DFT results

compound, symmetry, system, theory, remark, result, experiment
Ti2CrIr, P4/mmm, "neutral Ir-on-Ti antisite, 32-atom cell, from the pure elements", r2SCAN+rVV10, doubtful: it includes the strain energy of another functional's geometry, defect formation enthalpy ΔHf -0.07 eV, -
Cu9Ni3Pt4, #38, "neutral vacancy on the nickel sublattice (next to 7 Cu, 1 Ni and 4 Pt), 32 atoms/cell", r2SCAN meta-GGA, -, DOS near EF (about ±0.4 eV) 0.589 states/eV per atom; spin polarization P close to the Fermi level -32.77 %; net spin magnetisation per cell 5.333 μB; maximum local spin moment 0.888 μB, -
(110) Ti2In2O7 surface, #12, 5.2 Å thick, PBEsol+DMFT, -, largest persistent d-electron local moment in the paramagnet 0.000 μB; max. instantaneous d moment 1.195 μB, -
(100) CoTaZrSi2 surface, #119, 3.8 Å thick, HSE06 hybrid DFT, doubtful: it includes the strain energy of another functional's geometry, surface energy σ 2.10 J m-2, -
ZnCd5S2Te4, #156, "neutral vacancy on the tellurium sublattice (site 3 of 4), vs. pure elements, 48 atoms/cell", PET-OMAD-S+D3(BJ) (machine-learned potential), -, defect formation enthalpy ΔHf 2.05 eV, -
AgMnO4, P21/c, -, vdW-DF2, doubtful: it includes the strain energy of another functional's geometry, ΔEf -1.26 eV per atom, -
YRhIn, P-62m, "(10-10) surface, 6.4 Å film", DFT (PBEsol), -, WF 3.34 eV, -
beta-Ti3Au, Pm-3n, "Ag substituting for Ti, 1 in 24", SOGGA, -, DOS near EF (about ±0.4 eV) 1.117 states/eV per atom, -
CuKTe, #194, -, HSE06 hybrid DFT, -, unit-cell edge length a 4.481 Å; c-axis length 10.11 Å; volumetric mass density 4.348 g/cm3; mean NN distance 2.930 Å; shortest interatomic distance 2.587 Å, "a = 4.46, c = 9.95 Å (diffraction)"
(10-10) Rh2La surface, #194, 13.9 Å thick, r2SCAN+SOC, -, DOS near EF (about ±0.2 eV) 0.863 states/eV per atom, -
GaMg3, -, "(111) thin film, ca. 12 Å thick, outermost gallium exchanged for indium", DFT-LDA, doubtful, DOS near EF (about ±0.2 eV) 0.365 states/eV per atom, -
FeMgO2, #123, -, PBEsol+DMFT, -, largest persistent d-electron local moment in the paramagnet 3.838 μB; max. instantaneous d moment 3.858 μB, -
Pd2As3N, P21, -, HSE06 hybrid DFT, -, DOS near EF (about ±0.4 eV) 0.192 states/eV per atom, -
Na2LiCoH6, -, "(110) film, about 7 Å thick, with F for the outermost H", HSE06 hybrid DFT, -, theoretical smallest direct gap 3.857 eV, -
In2Ba3O5Cl2, #139, "sulfur substituting for chlorine, sublattice concentration 1/4", r2SCAN meta-GGA, -, unit-cell edge length a 4.263 Å; c-axis length 24.93 Å; average nearest-neighbor distance at the 14-coordinate dopant site 3.428 Å; change in average atomic volume -0.370 %, -
Ti5TaRu6, Immm, "(001) surface, 19.5 Å film", r2SCAN meta-GGA, -, DOS near EF (about ±0.2 eV) 0.481 states/eV per atom, -
NbAlBa2O6, #225, "tin substituting for niobium, sublattice concentration 1/4", HSE06 hybrid DFT, "doubtful: the moment doesn't fit the electron count, so bands are partly filled on this k-mesh", theoretical largest eigenvalue gap in the neighborhood of the Fermi level 4.175 eV; theoretical HOMO-LUMO gap 0.000 eV; net spin magnetisation per cell 0.500 μB; maximum local spin moment 0.065 μB, -
Nb4CoIr3Pb4, P-43m, -, MS2, -, volume 19.8 Å³ per atom, -
(110) NiIr3 surface, #123, 7.6 Å thick, DFT (PBEsol), -, DOS near EF (about ±0.2 eV) 1.563 states/eV per atom, -
L12 TaRh3, Pm-3m, "(111) surface, 8.9 Å film", HSE06 hybrid DFT, -, DOS near EF (about ±0.2 eV) 0.691 states/eV per atom, -
Al5GaAs3Sb3, #6, -, evGW@r2SCAN, -, theoretical largest eigenvalue gap in the neighborhood of the Fermi level 1.427 eV; theoretical HOMO-LUMO gap 1.427 eV, -
V2S3, R-3c, "(10-11) surface, 9.3 Å film", TM, doubtful: it includes the strain energy of another functional's geometry, surface energy σ 1.06 J m-2, -
Co3Fe2, #187, "iridium substituting for cobalt (site 4 of 4), with 16.7% iridium", PBEsol+DMFT, -, largest persistent d-electron local moment in the paramagnet 1.333 μB; max. instantaneous d moment 2.242 μB, -
FeCd4OTe2Se2, #5, -, TPSS, -, maximum local spin moment 3.259 μB, -
AuSn2, C2/c, "(001) surface, 10.7 Å film", HSE06 hybrid DFT, -, WF 4.32 eV, -
CsSnGaF6, P1, "neutral F vacancy (site 4 of 6), 27-atom cell, from the pure elements", HSE06 hybrid DFT, doubtful: it includes the strain energy of another functional's geometry, defect formation enthalpy ΔHf 5.34 eV, -
(110) CuFrAs surface, #12, 11.9 Å thick, PET-MAD-S 1.6 (machine-learned potential), -, surface energy σ 0.64 J m-2, -
AgPdPt2Sc4, #166, -, DFT (PBEsol), -, DOS near EF (about ±0.4 eV) 0.710 states/eV per atom, -
AuPt9V2, #123, "nickel substituting for platinum (site 4 of 4), sublattice concentration 1/18", r2SCAN+rVV10, "doubtful: the run may have ended in a false, metastable or unconverged electronic or spin state", DOS near EF (about ±0.4 eV) 0.886 states/eV per atom; spin polarization P close to the Fermi level 23.14 %; net spin magnetisation per cell 4.98 μB, -
Zn2Pd9Ta, #123, "neutral vacancy on the zinc sublattice, 48 atoms/cell", HSE06 hybrid DFT, -, DOS near EF (about ±0.4 eV) 0.548 states/eV per atom, -
Ag2PO4, #70, "arsenic substituting for phosphorus, sublattice concentration 1/6", HSE06 hybrid DFT, -, DOS near EF (about ±0.4 eV) 0.280 states/eV per atom, -
(10-11) Au2Ca4Ge surface, #166, 8.6 Å thick, DFT (PBEsol), -, WF 2.69 eV, -